L10 MnPd (space group P4/mmm), -1.5% uniaxial strain along [110] by TM -> total magnetic moment per atom 0.00 μ_B/atom
CoNi₃ (space group R3̄m, no. 166) by GGA-PBEsol -> total magnetic moment per atom 0.90 μ_B/atom [experimental value: Co0.25Ni0.75 (alloy, fcc, Fm-3m): saturation moment per atom 0.876 μB (298 K)]
Ba₂RuInO₆ (space group Fm3̄m, no. 225), ε_biax = +1.5% in the (111) plane by GGA-PBEsol (remark: not the ground state) -> total magnetic moment per atom 0.30 μ_B/atom
Ni₂PdIn (space group P4/mmm, no. 123), in the unit cell of Ni₂AuIn by r2SCAN meta-GGA -> total magnetic moment per atom 0.21 μ_B/atom
Fe₈Co₂InSn (space group I4/mmm, no. 139) by r2SCAN+rVV10 -> total magnetic moment per atom 2.11 μ_B/atom
full-Heusler MnCo₂Ge, ε_biax = -1.5% in the (001) plane by r2SCAN+rVV10 -> total magnetic moment per atom 1.25 μ_B/atom [experimental value: MnCo2Ge (Fm-3m): net moment 1.25 μB/atom (at 5 K, by SQUID magnetometry, on a polycrystal)]
CoW (space group Pm3̄m, no. 221) by GGA-PBEsol (remark: not the ground state) -> total magnetic moment per atom 0.83 μ_B/atom
VTaO₄ (space group F222, no. 22) by HSE06 hybrid DFT (remark: not the ground state) -> total magnetic moment per atom 0.00 μ_B/atom
manganese disilicide (space group Fm3̄m, no. 225) by HSE06 hybrid DFT -> total magnetic moment per atom 0.83 μ_B/atom
MnIn (space group P6/mmm), -2% uniaxial strain along [11-20] by DFT-LDA -> total magnetic moment per atom 1.50 μ_B/atom
Fe₇Ni (space group Im3̄m, no. 229) by HSE06 hybrid DFT -> total magnetic moment per atom 2.60 μ_B/atom
ilmenite-type MnNiO₃, ε_biax = -3% in the (0001) plane by r2SCAN meta-GGA -> total magnetic moment per atom 0.20 μ_B/atom [experimental value: unstrained MnNiO3 (R-3): saturation moment per atom 0.088 μB (298 K, room temperature, not ground state)]
TmBi₂O₄Br (space group P4/mmm, no. 123), ε_biax = -0.75% in the (001) plane by HISS (remark: doubtful: the run may have ended in a false, metastable or unconverged electronic or spin state) -> total magnetic moment per atom 0.25 μ_B/atom
CoPdNi₂N (space group P4/mmm, no. 123) by AM05 (remark: not the ground state) -> total magnetic moment per atom 0.00 μ_B/atom
Rh₄Fe (space group I4/m, no. 87) by AM05 (remark: not the ground state) -> total magnetic moment per atom 0.67 μ_B/atom
NiMnCr4Se8 (space group F-43m) by GGA-PBEsol (remark: doubtful) -> total magnetic moment per atom 1.07 μ_B/atom
MnRh₂Al₃ (space group P4/mmm, no. 123), ε_biax = +2% in the (110) plane by DFT-LDA -> total magnetic moment per atom 0.38 μ_B/atom
Ni₂AuCu (space group Cmmm, no. 65) by GGA-PBEsol -> total magnetic moment per atom 0.13 μ_B/atom
ScMnNiPt (space group F4̄3m, no. 216) by GGA-PBEsol -> total magnetic moment per atom 1.11 μ_B/atom
FeBiO₄ (space group Cmmm, no. 65) by GGA-PBEsol -> total magnetic moment per atom 0.45 μ_B/atom
MnFeInGa (space group Pmmm, no. 47), ε_biax = -3% in the (010) plane by GGA-PBEsol (remark: doubtful: it relaxed to a cell whose proportions differ from the given one's by over 8%) -> total magnetic moment per atom 1.15 μ_B/atom
BaMoPO6 (space group P312) by rMS-RPBEl (remark: not the ground state) -> total magnetic moment per atom 0.11 μ_B/atom
ordered LaCo₂Sb₁.₅As₀.₅ (space group Amm2, no. 38) by PBEsol+SOC -> total magnetic moment per atom 0.34 μ_B/atom
theta-manganese mononitride (space group I4/mmm, no. 139), ε_biax = +0.8% in the (001) plane by WC -> total magnetic moment per atom 0.00 μ_B/atom